[our DFT code (r2SCAN)] B in Si(001) at −2% strain under I at Δμ = −0.32 eV: surface energy σ = 0.711 J/m^2, surface-clearing potential = -1.05 eV, distance from a phase boundary = 0.61 eV, segregation energy E_seg = 0.200 eV
[VASP (PBEsol with hybrid band edges)] Na-doped SnSe (10^18.83 cm⁻³) grown at 495 °C with an anion share of 0.7: log₁₀(p/cm⁻³) = 18.89, log₁₀(compensating charge density/cm⁻³) = 14.28, log₁₀ of the solute saturation concentration in cm⁻³ = 19.90, dopant supersaturation = -0.335 eV
[HSE06] NiZrS2 (space group P3m1, No. 156): average volume per atom = 16.9 Å³ per atom
[r2SCAN] La2Rh2Ga (space group C2/c, No. 15): net magnetization = 0.00 μB/atom
[our DFT code (PBEsol)] Ru(0001) surface with 2 added C and 2 added O (configuration 691966): relative energy (starting structure = 0) = -0.67 eV
[r2SCAN] PbFCl-type NpOCl: ρ = 8.63 g/cm3, signed distance to the hull of all other phases (positive above) = -173 meV/atom, E_coh = 6.01 eV per atom
[HSE (33% exact exchange) defect and phase energies in mass action] GaAs–GaP alloy (50% GaP) doped with Be to 10^18.3 cm⁻³, grown at 800 °C, anion share 0.6 and a hydrogen partial pressure of 10^−1 bar, with a post-growth anneal at 550 °C: dopant supersaturation = -0.433 eV
[r2SCAN+rVV10] V2MoO8 (space group Pc): formation energy = -2.30 eV per atom
[HSE06] sodium yttrium sulfide (NaYS2) (space group R-3m, No. 166): calculated VBM–CBM gap = 3.26 eV [observed: NaYS2 (R-3m): band gap 4.01 eV (doped, band edge in photoluminescence excitation)]
[r2SCAN] ScCo4B4 (space group I41/acd): average volume per atom = 9.2 Å³ per atom
[r2SCAN] EuNiP (space group P-6m2, No. 187): ρ = 7.23 g/cm3, signed distance to the hull of all other phases (positive above) = 7 meV/atom, E_coh = 4.49 eV per atom, DOS(EF) = 0.94 per eV per atom
[r2SCAN] CaCeBi2O6 (space group P-1, No. 2): ρ = 7.18 g/cm3, E_coh = 5.13 eV per atom